First-principles data

Within r²SCAN, NpH2 (Fm-3m) (+1.6% biaxial strain in the (001) plane) (remark: not the ground state; doubtful: the cells may be in different spin or electronic states, so their differences needn't come from the stated change) is found to have an E(ε) − E(0) of -1.434 meV/atom and an average in-plane stress (tensile positive) of 0.580 GPa.
Within evGW0@r2SCAN, butter of arsenic (R-3, rhombohedral) (at 1.5 GPa) is found to have a computed band-gap energy of 6.16 eV.
Within r²SCAN, ordered Cs0.5K2.5Sb (P3m1, trigonal) is found to have a polycrystalline shear modulus in the Voigt-Reuss-Hill approximation of 6.18 GPa, a VRH-averaged elastic modulus E of 15.91 GPa, an elastic stiffness constant C11 of 23.54 GPa, an elastic stiffness constant C12 of 10.52 GPa and an elastic stiffness constant C13 of 4.87 GPa.
TiRhAgAl (I-4m2, tetragonal) (on the lattice of TiCoAgAl) was studied in HSE12s (remark: doubtful: it relaxed to a cell whose proportions differ from the given one's by over 8%), where its average DOS within approximately ±0.2 eV of the Fermi level equals 0.596 states/eV per atom and its average band velocity magnitude at EF equals 3.478 10⁵ m/s.
Tl2PdF3Cl (Amm2, orthorhombic) was studied in HSE06, where its computed band-gap energy equals 2.64 eV.
Within r²SCAN, RbCuF6 (R-3) is found to have a ΔHf of -1.63 eV atom⁻¹.
Within rSCAN, FePbGe (Pbcm, orthorhombic) is found to have an average DOS within approximately ±0.4 eV of the Fermi level of 0.645 states/eV per atom, a spin polarization near the Fermi level of -31.95 % and a largest on-site spin moment of 2.679 Bohr magnetons.
Within GGA-PBEsol, Ti2Co2Al (Immm, orthorhombic) is found to have a volume per atom of 13.4 A^3/atom.
Cd2Zn4S2TeSe3 (Cm, monoclinic) (+2% uniaxial strain along [001], other dimensions held) was studied in GGA-PBEsol, where its computed band-gap energy equals 0.64 eV.
B20 CrGe (P213) (-0.75% uniaxial strain along [111]) was studied in HSE06 (remark: doubtful: the cell isn't fully relaxed), where its volume per atom equals 13.9 A^3/atom.
Within LDA, hexagonal lanthanum oxysulphide (P-3m1, trigonal) (+4.5% biaxial strain in the (0001) plane) is found to have a computed minimum vertical band gap of 3.506 eV.
Within HSE06, ZnSiSb2 (Pna21) is found to have a volume per atom of 27.6 A^3/atom.
Within HSE06, RbKNaAs (P63mc, hexagonal) is found to have a ΔHf of -0.40 eV atom⁻¹.
Within GGA-PBEsol, UCoP2 (P4/nmm, tetragonal) (+3% uniaxial strain along [001]) (remark: doubtful) is found to have a net magnetization of 0.49 μ_B/atom.
Within GGA-PBEsol, Ba2Sc2O5 (P4/mmm, tetragonal) is found to have a volume per atom of 15.4 A^3/atom.
B1 aluminium nitride was studied in MN12-L, where its computed minimum vertical band gap equals 7.660 eV. Experimentally, AlN (F-43m) has a smallest direct gap of 5.93 eV (film, spectroscopic ellipsometry).
Within LDA, Ga4NbO8 (C2/m) is found to have a computed band-gap energy of 0.00 eV.
L10 VIr (P4/mmm, tetragonal) was studied in GAM, where its volume per atom equals 13.8 A^3/atom. Measurements on it find a volume of 13.79 Å³/atom (diffraction).
Fe7Cu (Fm-3m) was studied in EAM (force field), where its polycrystalline shear modulus in the Voigt-Reuss-Hill approximation equals 29.63 GPa, its VRH-averaged elastic modulus E equals 81.51 GPa, its elastic stiffness constant C11 equals 115.0 GPa, its elastic stiffness constant C12 equals 106.4 GPa, its elastic stiffness constant C44 equals 79.14 GPa and its Voigt-Reuss-Hill Poisson ratio ν_VRH equals 0.376.
Within TM, NaLiTa2S4 (P-3m1, trigonal) is found to have an electron effective mass m* of 0.51 m0.
Sc2Ga4AlInO12 (C2, monoclinic) (+2% uniaxial strain along [100]) was studied in PET-OMat-S (machine-learned potential), where its E(ε) − E(0) equals 2.312 meV/atom and its uniaxial tensile stress (negative in compression) equals 3.226 GPa.
Zn2InP2 (I4/mmm, tetragonal) was studied in r2SCAN-L, where its volume per atom equals 20.1 A^3/atom.
Nb4Ag3 (P6/mmm, hexagonal) was studied in r²SCAN, where its elastic stiffness constant C33 equals 273.3 GPa, its elastic stiffness constant C44 equals 51.49 GPa, its Voigt-Reuss-Hill Poisson ratio ν_VRH equals 0.329, its polycrystalline P-wave velocity equals 5.143 km s⁻¹, its vt (polycrystal) equals 2.595 km s⁻¹ and its Debye temperature from elastic constants equals 332.3 K.
MnIrO4 (P2/m, monoclinic) was studied in mBEEF (remark: doubtful), where its computed band-gap energy equals 0.00 eV.